- NaAlSnTeSe3 (P1), under 2 GPa pressure: DFT-r2SCAN lowest optical phonon frequency at Γ (imaginary shown as negative) 47.47 1/cm, relative permittivity ε_r (electronic contribution, averaged over directions) 5.846, polarization-averaged long-wavelength refractive index 2.418
- ordered Ba0.5Ca0.5Y2 (P4/mmm): HSEsol (remark: without LO-TO splitting) highest optical phonon frequency at Γ 165 1/cm
- AgPN2 (I-42d): BLYP volume 11.6 Å³ per atom
- strontium tetrasulfide (C2/c): DFT (LDA) (remark: doubtful: it includes the strain energy of another functional's geometry) ΔH_f -0.84 eV/atom
- MgScCu (I4mm): DFT-PBEsol volume 18.4 Å³ per atom
- Mg2Zn2SnPbO8 (C2/m): HSE12 calculated minimum direct band gap 3.459 eV
- BiSb3SeTe5 (R3m): rVV10 (remark: without LO-TO splitting) highest optical phonon frequency at Γ 160 1/cm
- wurtzite indium(III) antimonide, -0.75% uniaxial deformation along [0001]: DFT-PBEsol (remark: without LO-TO splitting) highest optical phonon frequency at Γ 175 1/cm; vs expt.: unstrained InSb (zinc blende, F-43m): highest zone-centre phonon = 180 cm⁻¹ (Raman spectroscopy)
- Cu2Si (Fm-3m): HISS calculated energy gap 0.00 eV
- MgCuF4 (P2_1/c): DFT-PBEsol volume 11.2 Å³ per atom
- Ga5As4Sb (Imm2): PET-OMAD-S (machine-learned potential) (remark: without LO-TO splitting) highest optical phonon frequency at Γ 255 1/cm
- platinum digermanide (Pnnm): HSE12s volume 17.5 Å³ per atom; vs expt.: volume = 17.39 Å³/atom (diffraction)
- InGa3AsSb3 (Cm), under 3 GPa pressure: HISS+SOC volume 22.0 Å³ per atom
- LaIrH6 (R-3m): LDA+SOC (remark: doubtful: it includes the strain energy of another functional's geometry) ΔH_f -0.65 eV/atom
- KAlS2 (R-3m): DFT-PBEsol ε(0) 10.8
- PN2F5 (P1), under 3 GPa pressure: DD-r2SCANH calculated energy gap 14.35 eV
- ordered ScAl0.25Ga0.75 (Cm), under 5 GPa pressure: DFT-r2SCAN D(E) averaged from about 0.2 eV below to about 0.2 eV above E_F 0.863 states/eV per atom
- ordered Mg0.75Zn0.25O (Pmmm), -2% uniaxial deformation along [010]: PBEsol on HSE06 bands + SOC isotropic average of the electron mobility at T = 300 K 226.9 cm² V⁻¹ s⁻¹, μ_n (∥ stress, 300 K) 237.1 cm² V⁻¹ s⁻¹, mean electron mobility transverse to the applied stress at 300 K 221.8 cm² V⁻¹ s⁻¹
- Ti4GeSi7 (P4mm): rev-vdW-DF2 D(E) averaged from about 0.4 eV below to about 0.4 eV above E_F 0.834 states/eV per atom
- CaCu2SiAs (I4mm): r2SCAN+rVV10 ΔH_f -0.54 eV/atom
- GaAlBSb3 (Imm2): PBEsol+D3(BJ)-ATM volume 24.2 Å³ per atom
- Ge3STe2 (Cm): DFT-PBEsol bulk elastic modulus 44 GPa
- InGa3P2Sb2 (P-4m2), -3% (001) biaxial strain, out-of-plane dimension fixed: DFT-PBEsol (remark: without LO-TO splitting) highest optical phonon frequency at Γ 346 1/cm
- PbHfO3 (R3m), -1.5% biaxial strain in the (0001) plane: DFT-HSE06 volume 14.0 Å³ per atom; vs expt.: unstrained PbHfO3 (Pbam): volume = 14.12 Å³/atom (diffraction)